formula; space group; case; theory; remark; result; experiment
Mg6SnPbO2; I4/mmm, no. 139; S_O, substitution level 1/6; PBE; -; density of states within about 0.4 eV of the Fermi level 0.156 states/eV per atom; -
In6P4SbAs; C222, no. 21; -; HSE06; doubtful: it includes the strain energy of another functional's geometry; energy of mixing from In3P2As and In3P2Sb in the I-4m2 structure 2.640 meV/atom; -
In3Ga2; I4/mmm, no. 139; -; PET-OMat-S (machine-learned potential); -; energy of formation 0.02 eV/atom; -
Zn2SSe (010); Cm, no. 8; 9.7-Å-thick slab; PBE; -; ionization energy 5.75 eV; -
trigonal Te; P3221, no. 154; -; r2SCAN; -; calculated band gap 0.34 eV; band gap 0.32 eV (298 K)
MoSi2-type Zr2Pd (100); I4/mmm, no. 139; 8.3-Å-thick slab; WC; -; density of states within about 0.2 eV of the Fermi level 1.063 states/eV per atom; -
wurtzite BN (11-20); -; 6.4-Å-thick slab; HSE06@PBE; -; calculated smallest direct gap 5.516 eV; BN (hexagonal (layered), P63/mmc): smallest direct gap 6.42 eV (film, 300 K, photocurrent excitation spectroscopy)
WMoS2Se2; P-6m2, no. 187; Nb_W, substitution level 1/4; LDA; -; "calculated widest gap near the Fermi level 0.533 eV; calculated gap between filled and empty levels 0.000 eV"; WMoS2Se2 (alloy, P63/mmc): optical gap 1.74 eV (nanostructure, UV-Vis absorbance)